DFT results

Within PET-OMAD-S (machine-learned potential), the (110) face of V$_{3}$Al [Fm$\bar{3}$m] (film thickness 6.4 Å) is found to have a surface energy of 2.30 J/m².

Zr$_{2}$FeSi$_{2}$ [P4/mbm] was studied in PET-OMat-S (machine-learned potential), where its lowest q = 0 optical phonon frequency ν$_{opt}$ (minus sign if imaginary) equals 66.11 cm-1.

A Pt substitutional on Zr in tetragonal zirconium dioxide (1 out of 16) was studied in DFT-LDA (remark: doubtful: it includes the strain energy of another functional's geometry), where its energy of substitution equals 10.67 eV.

Within HISS, a Te substitutional on S (5-fold site) in RbAlS$_{2}$ [Ama2] (1 out of 16) is found to have a calculated largest energy gap near the Fermi level of 4.201 eV and a calculated electronic gap between occupied and empty levels of 4.201 eV.

Within SOGGA, Ta substituting for Cr (14-fold site) in Cr [Pm-3n] (1 in 32) is found to have a DOS within ~0.4 eV of E$_{F}$ of 0.828 states/eV per atom.

In experiments on undoped HfS3 (ZrSe3 type, P21/m), the optical gap is 2.8 eV (optical absorption). A Bi substitutional on S (site 3 of 3) in hafnium trisulfide [P2$_{1}$/m] (1 out of 24) was studied in DD-RSH-CAM (remark: doubtful), where its calculated largest energy gap near the Fermi level equals 0.781 eV.

Within rigid-ion Morse (force field), MgSi$_{2}$O$_{5}$ [Cmcm] (remark: doubtful: it relaxed to a cell whose proportions differ from the given one's by over 8%) is found to have a bulk modulus B$_{0}$ of 151 GPa.

Neutral interstitial S in Cd$_{2}$Zn$_{2}$S$_{3}$Se [Fmm2] (cell size N$_{atoms}$ = 32) was studied in DFT (PBEsol), where its calculated largest energy gap near the Fermi level equals 1.007 eV and its calculated electronic gap between occupied and empty levels equals 1.007 eV.

Within DFT (PBEsol), the (110) surface of AgSnSb [F-43m] (4.8 Å film) is found to have a surface energy of 0.51 J/m².

Within r2SCAN meta-GGA, Sc$_{3}$Ru$_{2}$Ni [P4/mmm] is found to have a DOS within ~0.4 eV of E$_{F}$ of 0.508 states/eV per atom.

The (100) face of BaPt$_{2}$Zn$_{2}$ [I4/mmm] (film thickness 8.6 Å) was studied in r2SCAN meta-GGA, where its mean nearest-neighbor separation equals 2.678 Å, its slab thickness between the outermost nuclei equals 6.478 Å and its minimum interatomic distance equals 2.502 Å.

Within PET-OMat-S (machine-learned potential), TaAlN$_{2}$ [P3m1] is found to have a bulk modulus B$_{0}$ of 217 GPa.

An O substitutional on Se (site 1 of 2) in Pb$_{7}$S$_{2}$Se$_{3}$Te$_{2}$ [P$\bar{1}$] (1 out of 6) was studied in MACE-MPA-0 (machine-learned potential), where its energy of substitution equals -0.71 eV.

Within r2SCAN meta-GGA, a neutral Ge vacancy (site 4 of 4) in Sn5Ge7 [P2] (24-atom cell) is found to have a DOS within ~0.4 eV of E$_{F}$ of 0.237 states/eV per atom.

Experiment gives bulk GeO2 (rutile, P42/mnm) a band gap of 4.68 eV. The (001) face of germania [C2/m] (film thickness 15.1 Å) was studied in HSE06 hybrid DFT, where its calculated band gap E$_{g}$ equals 4.51 eV.

Within HSE06 hybrid DFT, the (010) face of Bi$_{3}$AsS$_{3}$ [P2$_{1}$/m] (film thickness 10.3 Å) (remark: doubtful) is found to have a calculated band gap E$_{g}$ of 0.49 eV.

Within DFT (PBEsol), a Cr substitutional on vanadium in V$_{3}$Co [Pm$\bar{3}$n] (1 out of 24) is found to have an energy of substitution of 0.34 eV.

MgZnS$_{2}$ [Cm] was studied in SevenNet-0 (machine-learned potential), where its average volume per atom equals 21.7 Å^3/atom.

When ZnSiO3 (C2/c) is measured, the volume is 11.05 Å³/atom (diffraction). ilmenite-type zinc metasilicate was studied in optB88-vdW, where its average volume per atom equals 9.3 Å^3/atom.

Within rMS-RPBEl, La3GeS2 [Immm] is found to have a DOS within ~0.2 eV of E$_{F}$ of 0.334 states/eV per atom.

An O substitutional on S (next to 2 Cu and 2 Ge) in copper germanium sulfide [Imm2] (1 out of 15) was studied in DFT (PBEsol), where its DOS within ~0.4 eV of E$_{F}$ equals 0.156 states/eV per atom.

MnTa$_{2}$F$_{12}$ [P$\bar{1}$] was studied in HSE06 hybrid DFT, where its calculated band gap E$_{g}$ equals 5.37 eV.

Within r2SCAN meta-GGA, the (11$\bar{2}$0) face of C40 vanadium disilicide [P6$_{2}$22] (film thickness 7.5 Å) is found to have a DOS within ~0.2 eV of E$_{F}$ of 0.600 states/eV per atom.

Within r2SCAN meta-GGA, Ta$_{2}$Mo [P4/mmm] is found to have a lattice parameter a of 3.235 Å, a c-axis length of 9.805 Å, a density ρ of 14.82 g cm⁻³, a mean nearest-neighbor separation of 2.787 Å and an average distance between Mo and its 8 nearest neighbours of 2.783 Å.

Within r2SCAN meta-GGA, neutral interstitial Sc in Sc$_{8}$InS$_{4}$ [I4/m] (cell size N$_{atoms}$ = 26) is found to have a DOS within ~0.4 eV of E$_{F}$ of 0.700 states/eV per atom.

Within DFT (PBEsol), Ba$_{2}$AuO$_{2}$Br [R$\bar{3}$m] is found to have a G$_{Hill}$ of 13.93 GPa, a Hill-averaged Young's modulus of 37.91 GPa, a stiffness matrix element C11 of 70.50 GPa, a stiffness matrix element C12 of 40.72 GPa and a stiffness matrix element C13 of 30.71 GPa.

Within PBEsol+SOC, Ta$_{2}$WMn [P4/mmm] is found to have a DOS within ~0.2 eV of E$_{F}$ of 0.572 states/eV per atom.

Within r2SCAN meta-GGA, WTe$_{3}$O$_{12}$ [R$\bar{3}$] is found to have a threshold energy for strong absorption (10 per micrometer) of 3.178 eV, a reflectance R at λ = 589 nm of 17.19 %, a refractive index n (λ = 589 nm) of 2.417, a k (589 nm) of 0.000, a refractive index n (λ = 193 nm) of 1.558 and a k (193 nm) of 0.678.

Within DFT (PBEsol), Ga3AlN2P2 [Cm] is found to have an average volume per atom of 15.5 Å^3/atom.

An Ag substitutional on Te in hexagonal gallium telluride (1 out of 16) was studied in rVV10, where its DOS within ~0.4 eV of E$_{F}$ equals 0.112 states/eV per atom.

Within HSE06 hybrid DFT, an Ag substitutional on Sn in Sr$_{3}$Sn$_{2}$O$_{7}$ [Cmcm] (1 out of 8) is found to have a calculated largest energy gap near the Fermi level of 1.771 eV, a calculated electronic gap between occupied and empty levels of 1.330 eV, a net spin magnetization integrated over the cell of 1 Bohr magnetons and a largest on-site spin moment of 0.362 Bohr magnetons.

Mg$_{4}$Se$_{3}$S [P$\bar{4}$3m] was studied in PET-OMat-S (machine-learned potential), where its bulk modulus B$_{0}$ equals 47 GPa.